compound, symmetry, case, measured, theory, result
Ag2HgSiS2Te2, No. 5, -, -, r²SCAN, mean electron effective mass 0.14 electron masses
IrCoNi2Al4, Amm2, -, -, GGA-PBEsol, calculated band gap 0.00 eV
Sr2CaGa2P4, No. 1, -, -, HSE, calculated band gap 1.76 eV
Cd7BeS6Se2, P3m1, -, -, GGA-PBEsol, volume 24.3 Å³ per atom
Nb3HfO8, Pmmm, "+2% uniaxial strain along [100], other dimensions held", -, vdW-DF-cx, density of states within about 0.4 eV of the Fermi level 0.511 states/eV per atom
CaBi2NbO6, R3, -, -, r²SCAN, volume 14.4 Å³ per atom
LaCuO3, R-3c, -1% biaxial strain in the (0001) plane, unstrained LaCuO3 (R-3c): volume 11.54 Å³/atom (diffraction), GGA-PBEsol, volume 11.2 Å³ per atom
NbAu2, P6/mmm, -, -, r²SCAN, density of states within about 0.2 eV of the Fermi level 0.304 states/eV per atom; mean Fermi velocity 6.244 10⁵ m/s
ordered AlP0.625Sb0.375, No. 38, -, -, r²SCAN, formation energy -0.50 eV per atom
chalcopyrite ZnSiP2, No. 122, -2.4% (110) biaxial strain, unstrained ZnSiP2 (I-42d): electron mass 0.11 m_e, HSE, mean electron effective mass 0.33 electron masses
Ti3Bi2Sb, No. 63, -, -, HSE, density of states within about 0.4 eV of the Fermi level 0.505 states/eV per atom
Cd3Hg2ZnTe6, P3m1, "+2.4% biaxial strain in the (0001) plane, other dimensions held", -, HSE, calculated band gap 0.65 eV